In experiments on InN (P63mc), the Debye temperature is 660 K (298 K). At the DFT (PBEsol) level, wurtzite InN shows a G_Hill of 54.28 GPa, a VRH-averaged elastic modulus E of 143.6 GPa, a Poisson's ratio νH in the Hill approximation of 0.323, a longitudinal sound speed in the polycrystalline material of 5.484 km s⁻¹, a polycrystalline transverse sound velocity of 2.804 km s⁻¹ and a Debye temperature derived from elastic moduli of 375.2 K.

According to PET-OMat-S (machine-learned potential), Zr₂CrN (P3̄m1, No. 164) has a G_Hill of 60.87 GPa, a VRH-averaged elastic modulus E of 153.5 GPa, a highest Gamma-point phonon wavenumber of the calculated cell of 474.7 cm^-1, a Poisson's ratio νH in the Hill approximation of 0.261, a longitudinal sound speed in the polycrystalline material of 5.431 km s⁻¹ and a polycrystalline transverse sound velocity of 3.089 km s⁻¹.

Measurements on GaN (F-43m) find a Young's modulus of 293 GPa (film, Berkovich nanoindentation), a C12 of 149 GPa (film, 515 nm, 295 K, surface Brillouin scattering) and a C44 of 157.7 GPa (film, 515 nm, 295 K, surface Brillouin scattering). Measurements on GaN (F-43m) at ambient pressure find a C11 of 285 GPa (4.7 K, picosecond acoustics). Measurements on GaN (P63mc) at ambient pressure find a Poisson's ratio of 0.255 (isotropic average of measured elastic constants). Measurements on GaN (wurtzite, P63mc) at ambient pressure find a shear modulus of 121 GPa (single crystal, indentation). According to PET-OMAD-S (machine-learned potential), beta-GaN (pressurized to 12 GPa) has a G_Hill of 101.0 GPa, a VRH-averaged elastic modulus E of 264.8 GPa, an elastic modulus C11 of 310.5 GPa, an elastic modulus C12 of 194.4 GPa, an elastic modulus C44 of 146.4 GPa and a Poisson's ratio νH in the Hill approximation of 0.311.

At the DFT (PBEsol) level, In₂PBi (I4̄2d, No. 122) shows a G_Hill of 21.96 GPa, a VRH-averaged elastic modulus E of 57.21 GPa, an elastic modulus C11 of 68.08 GPa, an elastic modulus C12 of 37.95 GPa, an elastic modulus C13 of 39.16 GPa and an elastic modulus C33 of 65.73 GPa.

At the DFT-LDA level, Ca₄In (I4/m, No. 87) shows a G_Hill of 9.61 GPa, a VRH-averaged elastic modulus E of 25.44 GPa, an elastic modulus C11 of 33.09 GPa, an elastic modulus C12 of 18.40 GPa, an elastic modulus C13 of 17.98 GPa and an elastic modulus C33 of 42.49 GPa.

According to PET-OMAD-S (machine-learned potential), Ti₄AlGe (I422, No. 97) has a G_Hill of 59.82 GPa, a VRH-averaged elastic modulus E of 152.3 GPa, an elastic modulus C11 of 165.8 GPa, an elastic modulus C12 of 85.72 GPa, an elastic modulus C13 of 73.21 GPa and an elastic modulus C33 of 212.5 GPa.

According to PET-MAD-S 1.6 (machine-learned potential), ScYPt₂ (P4/mmm, No. 123) has a G_Hill of 35.22 GPa, a VRH-averaged elastic modulus E of 95.15 GPa, an elastic modulus C11 of 139.8 GPa, an elastic modulus C12 of 82.80 GPa, an elastic modulus C13 of 89.91 GPa and an elastic modulus C33 of 155.2 GPa.

According to SevenNet-0+D3(BJ) (machine-learned potential), PbCd₃SeS₃ (Cm, No. 8) has a G_Hill of 7.95 GPa, a VRH-averaged elastic modulus E of 22.57 GPa, a highest Gamma-point phonon wavenumber of the calculated cell of 259.6 cm^-1, a formation energy referenced to the I4̄2m phases of PbCd₃Se₄ and PbCd₃S₄ of -1.083 meV per atom, a Poisson's ratio νH in the Hill approximation of 0.419 and a longitudinal sound speed in the polycrystalline material of 3.278 km s⁻¹.

At the PET-OMat-S (machine-learned potential) level, ordered Cs₀.₅Rb₀.₅AuTeSe₂ (C2, No. 5) shows a G_Hill of 5.30 GPa, a VRH-averaged elastic modulus E of 13.55 GPa, a highest Gamma-point phonon wavenumber of the calculated cell of 222.7 cm^-1, a formation energy referenced to the C2/c phases of CsAuTeSe₂ and RbAuTeSe₂ of 2.023 meV per atom, a Poisson's ratio νH in the Hill approximation of 0.277 and a longitudinal sound speed in the polycrystalline material of 1.756 km s⁻¹.

According to SevenNet-0 (machine-learned potential), Cd2BiSbO6 (R-3) has a G_Hill of 47.58 GPa, a VRH-averaged elastic modulus E of 125.2 GPa, an elastic modulus C11 of 216.1 GPa, an elastic modulus C12 of 108.6 GPa, an elastic modulus C13 of 77.89 GPa and an elastic modulus C33 of 120.6 GPa.

At the PET-OMat-S (machine-learned potential) level, Nb₆MoZn (I4/mmm, No. 139) shows a G_Hill of 28.83 GPa, a VRH-averaged elastic modulus E of 81.73 GPa, an elastic modulus C11 of 214.4 GPa, an elastic modulus C12 of 147.4 GPa, an elastic modulus C13 of 136.2 GPa and an elastic modulus C33 of 216.7 GPa.

At the PET-MAD-S 1.6 (machine-learned potential) level, Sr₂SnPbSi (Pm, No. 6) shows a G_Hill of 17.06 GPa, a VRH-averaged elastic modulus E of 44.17 GPa, a Poisson's ratio νH in the Hill approximation of 0.295, a longitudinal sound speed in the polycrystalline material of 3.210 km s⁻¹, a polycrystalline transverse sound velocity of 1.732 km s⁻¹ and a Debye temperature derived from elastic moduli of 183.4 K.

According to PET-OMat-S (machine-learned potential), ordered Al₁.₅In₀.₅SbBi (Fmm2, No. 42) has a G_Hill of 21.86 GPa, a VRH-averaged elastic modulus E of 55.61 GPa, a highest Gamma-point phonon wavenumber of the calculated cell of 295.7 cm^-1, a formation energy referenced to the P4̄m2 phases of In₂SbBi and Al₂SbBi of 6.269 meV per atom, a Poisson's ratio νH in the Hill approximation of 0.272 and a longitudinal sound speed in the polycrystalline material of 3.615 km s⁻¹.

According to PET-OMat-S (machine-learned potential), ordered Ga₀.₄Al₀.₂In₀.₄N (R3m, No. 160) has a G_Hill of 78.56 GPa, a VRH-averaged elastic modulus E of 199.6 GPa, an elastic modulus C11 of 262.4 GPa, an elastic modulus C12 of 85.28 GPa, an elastic modulus C13 of 71.38 GPa and an elastic modulus C33 of 327.6 GPa.

At the PET-OMat-S (machine-learned potential) level, InGa₅AlAs₇ (R3m, No. 160) shows a G_Hill of 34.99 GPa, a VRH-averaged elastic modulus E of 87.33 GPa, an elastic modulus C11 of 108.9 GPa, an elastic modulus C12 of 34.40 GPa, an elastic modulus C13 of 28.08 GPa and an elastic modulus C33 of 121.1 GPa.

At the DFT (PBEsol) level, ordered Rb₀.₅Cs₀.₅CdAs (P3̄m1, No. 164) shows a G_Hill of 17.31 GPa, a VRH-averaged elastic modulus E of 42.99 GPa, an elastic modulus C11 of 75.78 GPa, an elastic modulus C12 of 30.10 GPa, an elastic modulus C13 of 8.56 GPa and an elastic modulus C33 of 33.28 GPa.